Crystal & Space group & Case & Method & Remark & Result & experiment \\
\hline
Na$_{4}$VNi$_{3}$O$_{8}$ & R$\bar{3}$m, No. 166 & - & PBE+U & - & formation energy per atom -1.68 eV/atom & - \\
NbWReS$_{6}$ & - & two-dimensional crystal & HSE06@PBE & - & computed lowest direct bandgap 1.882 eV & - \\
Ba$_{4}$MgCdSn$_{2}$ & R$\bar{3}$m, No. 166 & - & PBE & - & D$_{calc}$ 4.964 g/cm^3; mean distance to the closest neighbouring atom 3.664 Å; cell parameter a 6.022 Å; unit-cell parameter c 29.51 Å; mean bond length between the Mg site and its 8 nearest neighbours 3.708 Å & - \\
TiAlAs & Fdd2, No. 43 & - & r²SCAN & - & volume per atom 15.7 Å³ per atom & - \\
CaMgPt6O8 & Pm-3 & +3% biaxial strain in the (110) plane & PBEsol & doubtful & density of states within about 0.4 eV of the Fermi energy 0.248 states/eV per atom & - \\
W$_{2}$Mo$_{2}$S$_{3}$Se$_{5}$ & P3m1, No. 156 & -3% equibiaxial strain in (0001) & LDA & - & directional harmonic mean hole mass ⟨1/m$_{h}$*⟩⁻¹ 1.293 m_0 & - \\
Rb$_{4}$GeS$_{4}$ & P$\bar{4}$3m, No. 215 & (001) in-plane biaxial strain of -4.5%, no out-of-plane cell relaxation & PBEsol & doubtful & directional harmonic mean hole mass ⟨1/m$_{h}$*⟩⁻¹ 4.517 m_0 & - \\
TaWS$_{4}$ & - & two-dimensional crystal, uniaxial strain of +0.75% in the sheet plane, transverse to the shortest primitive vector & MACE-MPA-0 (machine-learned potential) & - & ΔE vs. the undeformed cell 0.555 meV atom⁻¹; in-plane uniaxial stress (+ tensile, − compressive) 0.776 N/m & - \\
YSc$_{4}$InN$_{6}$ & Cm, No. 8 & - & PET-OMat-S (machine-learned potential) & - & volume per atom 12.3 Å³ per atom & - \\
Li2W3O9 & P-3m1 & - & PET-OMAD-S (machine-learned potential) & - & softest optical mode frequency at q = 0 (negative if unstable) -85.63 cm^-1 & - \\
CsFeS2 & Immm & +1% uniaxial strain along [010] & PBE & doubtful: it relaxed to a cell whose proportions differ from the given one's by over 8% & computed lowest direct bandgap 0.972 eV & - \\
rock salt RbF & Fm$\bar{3}$m, No. 225 & -3% equibiaxial strain in (110) & PBE+D4 & - & volume per atom 22.6 Å³ per atom & unstrained RbF (Fm-3m): volume = 22.43 Å³/atom (diffraction) \\
EuGeN2 & P3m1 & - & r2SCAN+rVV10 & - & average Fermi velocity 1.380 10⁵ m/s; maximum spin magnetic moment on a single atom 6.310 μB & - \\
Pb$_{3}$ZrTi$_{2}$O$_{9}$ & Pm, No. 6 & - & PBEsol & doubtful & directional harmonic mean hole mass ⟨1/m$_{h}$*⟩⁻¹ 0.507 m_0 & - \\
MnB$_{8}$C$_{6}$ & Imma, No. 74 & - & PBE & - & volume per atom 7.0 Å³ per atom & - \\
MgS & P6$_{3}$mc, No. 186 & -1.2% equibiaxial strain in (0001) & LDA & - & ΔE vs. the undeformed cell 2.055 meV atom⁻¹; average in-plane stress (tensile positive) -1.233 GPa & - \\